{"compound": "Si4C3Ge", "space_group": "P-4m2, tetragonal", "system": "substitutional B impurity at the C site (site 2 of 2), 1-in-12 replacement", "method": "PBEsol", "a-axis lattice constant [Å]": 3.225, "length of lattice vector c [Å]": 9.631, "⟨d⟩ from the doped site to its 4 NNs [Å]": 1.950, "relative variation of the volume per atom [%]": 1.421}
{"compound": "WMo3Te8", "space_group": "P-6m2", "system": "Sb substituting for Te (site 4 of 4), 4.17% Sb", "method": "rVV10", "a-axis lattice constant [Å]": 3.604, "length of lattice vector c [Å]": 28.24, "⟨d⟩ from the doped site to its 3 NNs [Å]": 2.780, "relative variation of the volume per atom [%]": -0.487}
{"compound": "Pt4GeSi", "space_group": "Cmmm", "method": "r2SCAN", "a-axis lattice constant [Å]": 5.620, "unit-cell parameter b [Å]": 6.071, "length of lattice vector c [Å]": 5.638}
{"compound": "CuPt-type In0.5Ga0.5As", "method": "PBE", "a-axis lattice constant [Å]": 4.223, "length of lattice vector c [Å]": 20.74, "D_calc [g/cm^3]": 5.200, "mean nearest-neighbour distance [Å]": 2.539, "minimum distance between any two atoms [Å]": 2.485}
{"compound": "Ga3As2Sb", "space_group": "P3m1", "system": "Sn substituting for Sb, 1 in 4", "method": "PBEsol", "a-axis lattice constant [Å]": 4.106, "length of lattice vector c [Å]": 10.21, "⟨d⟩ from the doped site to its 4 NNs [Å]": 2.588, "relative variation of the volume per atom [%]": -0.181}
{"compound": "alpha-cesium lead bromide", "method": "r2SCAN", "a-axis lattice constant [Å]": 5.937, "D_calc [g/cm^3]": 4.602, "mean nearest-neighbour distance [Å]": 3.214, "mean interatomic distance between lead and its 6 nearest neighbouring atoms [Å]": 2.968, "expt.": "a = 5.874 Å (cubic perovskite); CsPbBr3 (orthorhombic, Pnma): density 4.86 g/cm³"}
{"compound": "ordered Si0.5Ge0.25Sn0.25", "space_group": "P-4m2, tetragonal", "system": "substitutional P impurity at the Ge site, 1-in-8 doping, with +2.4% equibiaxial strain parallel to (001)", "method": "LDA", "a-axis lattice constant [Å]": 4.144, "length of lattice vector c [Å]": 5.575, "⟨d⟩ from the doped site to its 4 NNs [Å]": 2.376, "relative variation of the volume per atom [%]": -0.970}
{"compound": "RuSi2", "space_group": "Fm-3m, cubic", "method": "PBEsol", "a-axis lattice constant [Å]": 5.627, "D_calc [g/cm^3]": 5.863, "mean nearest-neighbour distance [Å]": 2.436, "mean interatomic distance between ruthenium and its 8 nearest neighbouring atoms [Å]": 2.436}
{"compound": "ScNi2", "space_group": "Fd-3m, cubic", "system": "substitutional Hf impurity at the Sc site, 12.5% Hf doping", "method": "PBEsol", "a-axis lattice constant [Å]": 6.813, "⟨d⟩ from the doped site to its 16 NNs [Å]": 2.849, "relative variation of the volume per atom [%]": 0.015}
{"compound": "Li3Ag", "space_group": "Fm-3m, cubic", "method": "LDA", "a-axis lattice constant [Å]": 6.256, "expt.": "a = 6.515 Å (X-ray powder diffraction)"}
{"compound": "Ti2Ag", "space_group": "I4/mmm, tetragonal", "method": "LDA", "a-axis lattice constant [Å]": 2.838, "length of lattice vector c [Å]": 11.91, "expt.": "a = 2.96, c = 11.85 Å (MoSi2 type (C11b), converted to the accepted unit cell)"}
{"compound": "NaLi6Sc", "space_group": "R-3m, rhombohedral", "method": "PBEsol", "a-axis lattice constant [Å]": 4.991, "length of lattice vector c [Å]": 24.66, "D_calc [g/cm^3]": 1.026, "mean nearest-neighbour distance [Å]": 2.985, "minimum distance between any two atoms [Å]": 2.919}
{"compound": "indium monotelluride", "space_group": "P6_3/mmc, hexagonal", "system": "substitutional Cd impurity at the In site, 1-in-16 replacement", "method": "PBE+D3(BJ)", "a-axis lattice constant [Å]": 4.327, "length of lattice vector c [Å]": 17.46, "⟨d⟩ from the doped site to its 4 NNs [Å]": 2.808, "relative variation of the volume per atom [%]": -0.772}
{"compound": "yttrium orthoaluminate", "system": "(11-20)-oriented slab, ~8 Å thick, indexed on the ordered crystal's axes", "method": "PBEsol", "a-axis lattice constant [Å]": 5.181, "unit-cell parameter b [Å]": 7.381, "mean nearest-neighbour distance [Å]": 1.929, "height difference Δz between the highest and lowest atoms [Å]": 7.138}
{"compound": "Ta2CoNiSi2", "space_group": "R3m", "method": "PBEsol", "a-axis lattice constant [Å]": 3.953, "length of lattice vector c [Å]": 19.39}
{"compound": "Ge", "space_group": "Ia-3", "method": "PBEsol", "a-axis lattice constant [Å]": 6.949, "expt.": "a = 6.932 Å"}